First-principles data

crystal & space group & system & functional & remark & result & experimental value \\
\hline
monoclinic WO3 & P21/c & +1.6% uniaxial strain along [001] & DFT-PBE & - & unit-cell parameter c 7.995 Å & WO3 (monoclinic, P21/c): a = 7.297, b = 7.528, c = 7.68 Å (powder, P21/n setting, XRD Rietveld refinement, on the paper's own axes) \\
Li$_2$LuCl$_5$ & I4/m & uniaxial [110] strain of -0.75% & DFT (LDA) & - & unit-cell parameter c 5.234 Å; mass per unit volume 3.584 g cm⁻³; average nearest-neighbor distance ⟨d$_{NN}$⟩ 2.347 Å; minimum distance from Cl to its nearest neighbors 2.272 Å; distance from chlorine to the furthest atom in its first coordination sphere 2.617 Å; average strain perpendicular to the loading direction 0.204 % & - \\
Lu$_2$Ge$_2$O$_5$ & P$\bar{3}$m1 & P = 4.5 GPa & DFT-PBE & doubtful & unit-cell parameter c 12.46 Å; mass per unit volume 7.791 g cm⁻³; ΔV/V -10.51 % & - \\
WMoO$_6$ & P4mm & - & DFT (LDA) & - & unit-cell parameter c 3.904 Å; mass per unit volume 5.727 g cm⁻³ & - \\
TaNb$_2$N$_3$ & P$\bar{6}$m2 & uniaxial [11$\bar{2}$0] strain of -1% & DFT-PBEsol & - & unit-cell parameter c 8.598 Å; mass per unit volume 10.68 g cm⁻³; average nearest-neighbor distance ⟨d$_{NN}$⟩ 2.207 Å; minimum distance from Ta to its nearest neighbors 2.206 Å; distance from tantalum to the furthest atom in its first coordination sphere 2.216 Å; average strain perpendicular to the loading direction 0.221 % & - \\
ThRh2Si2 & I4/mmm & -1.2% biaxial strain in the (100) plane & DFT-r2SCAN & - & unit-cell parameter c 9.993 Å; mass per unit volume 9.751 g cm⁻³; average nearest-neighbor distance ⟨d$_{NN}$⟩ 2.552 Å; minimum distance from Si to its nearest neighbors 2.404 Å; distance from silicon to the furthest atom in its first coordination sphere 2.436 Å; strain perpendicular to the (100) plane 1.100 % & - \\
NiAs-type PtSn & P6$_3$/mmc & - & DFT-PBEsol & doubtful & unit-cell parameter c 5.441 Å & a = 4.1, c = 5.43 Å (NiAs type) \\
Ti$_3$Co$_3$Ge$_2$Si & P$\bar{6}$ & (10$\bar{1}$0)-plane biaxial strain: +1.5% & DFT-PBE & - & unit-cell parameter c 3.821 Å; mass per unit volume 6.612 g cm⁻³; average nearest-neighbor distance ⟨d$_{NN}$⟩ 2.432 Å; minimum distance from Ge to its nearest neighbors 2.379 Å; distance from germanium to the furthest atom in its first coordination sphere 2.697 Å; strain perpendicular to the (10$\bar{1}$0) plane -1.266 % & - \\